First-principles data

PBEsol gives tetragonal CaSnSb₂ (I4̄2d, no. 122) (remark: doubtful) a lattice constant c of 9.767 Å.
rVV10 gives orthorhombic HfSnMgN (Cmcm, no. 63) a lowest optical phonon at the zone centre (negative if imaginary) of -228.8 cm⁻¹.
MACE-MPA-0 (machine-learned potential) predicts that tetragonal La₂Rh₄CuBi₃ (P4̄m2, no. 115) (remark: doubtful: it relaxed to a cell whose proportions differ from the given one's by over 8%) has a bulk modulus of 93 GPa.
HLE17 predicts that orthorhombic CZGeS (Ama2, no. 40) (under biaxial strain of -3% in the (001) plane) (remark: doubtful: the result may owe much to the strain of another method's geometry) has an onset of strong absorption (10 per μm) of 2.044 eV, a reflectance at 589 nm of 24.34 %, a refractive index at 589 nm of 2.838, an extinction coefficient at 589 nm of 0.522, a refractive index at 193 nm of 2.681 and an extinction coefficient at 193 nm of 1.245. Experiment gives unstrained Cu2ZnGeS4 (I-4) a refractive index of 2.65 (at 886 nm, variable-angle spectroscopic ellipsometry).
r2SCAN predicts that LuZrSi2 (Amm2) (on the lattice of YLuSi2) has a mean distance to the nearest neighbour of 2.706 Å and a mean distance from the Zr site to its 7 nearest neighbours of 2.955 Å.
LDA predicts that tetragonal CoCu₃ (I4/mmm, no. 139) has a volume of 10.7 Å³/atom.
B3LYP predicts that CrN2 (P63/mmc) has a calculated smallest direct gap of 1.157 eV.
HSE06 predicts that Y4Pt3Ga (Pmm2) (+1% biaxial strain in the (001) plane) has a volume of 22.8 Å³/atom.
MS-PBEl gives hexagonal stannic sulfide (P6₃/mmc, no. 194) an onset of strong absorption (10 per μm) of 1.949 eV, a reflectance at 589 nm of 32.31 %, a refractive index at 589 nm of 3.457, an extinction coefficient at 589 nm of 0.751, a refractive index at 193 nm of 2.642 and an extinction coefficient at 193 nm of 2.669. Experimentally, SnS2 (P-3m1) has a refractive index of 2.85 (at 589 nm, middle principal value).
r2SCAN predicts that tetragonal Fe₃Co₃Ni (I4mm, no. 107) (under biaxial strain of -2.4% in the (110) plane) has a net magnetic moment of 2.07 μB/atom.
MACE-MPA-0 (machine-learned potential) gives HgCd5S4Te2 (P3m1) (remark: without LO-TO splitting) a highest zone-center phonon frequency of 260 cm-1.
r2SCAN predicts that Ti3VC2P2 (P-3m1) (+2.4% uniaxial strain along [0001]) has a lattice constant a of 3.131 Å, a lattice constant c of 23.11 Å, a density of 4.748 g/cm³, a mean distance to the nearest neighbour of 2.225 Å, a shortest distance from V to its first shell of neighbours of 2.113 Å and a longest distance from V to its first shell of neighbours of 2.113 Å.
r2SCAN predicts that cubic MoMnFeZn (F4̄3m, no. 216) (remark: doubtful) has a net magnetic moment of 1.29 μB/atom.
OFR2 predicts that cubic TaCd₁₂ (Im3̄, no. 204) has a density of states within about 0.4 eV of the Fermi level of 0.414 states/eV per atom.
OFR2 gives tetragonal Ca₃V₂O₇ (I4/mmm, no. 139) a density of states within about 0.4 eV of the Fermi level of 0.294 states/eV per atom.
HSE06 predicts that ZrVCu2Ge4 (P4mm) has a formation energy of -0.33 eV/atom.
HSE06 gives TaCoNiAl5 (Pmm2) a formation energy of -0.30 eV/atom.
OFR2 gives α-germanium(II) telluride (R3m, no. 160) ([11̄00], [112̄0] shear strain component = +3%) a calculated band gap of 0.18 eV. Experimentally, unstrained GeTe (distorted rock salt, R3m) has a band gap of 0.6 eV.
SevenNet-l3i5 (machine-learned potential) gives trigonal W₂CoPt₂Si₄ (P3m1, no. 156) a volume of 15.9 Å³/atom.
HSE06 gives rhombohedral SrLu₂HfO₆ (R3̄, no. 148) (under biaxial strain of +2% in the (0001) plane) (remark: doubtful) a hole mass (harmonic mean over directions) of 1.578 m_e.
vdW-DF3-opt2 gives 1T-niobium(IV) telluride (P3̄m1, no. 164) a density of states within about 0.2 eV of the Fermi level of 0.688 states/eV per atom and a mean Fermi velocity of 4.270 10⁵ m/s.
N12 gives monoclinic Cs₂PbCl₄ (C2/m, no. 12) (remark: doubtful: it relaxed to a cell whose proportions differ from the given one's by over 8%) a formation energy of -1.60 eV/atom.
r2SCAN predicts that rhombohedral ZrSi₄C₅ (R3m, no. 160) has a density of 3.813 g/cm³, a mean distance to the nearest neighbour of 1.915 Å, a lattice constant a of 3.170 Å, a lattice constant c of 39.59 Å and a mean distance from the Zr site to its 4 nearest neighbours of 2.122 Å.
r2SCAN gives monoclinic ZnCdTaN₃ (Cm, no. 8) a calculated smallest direct gap of 2.228 eV.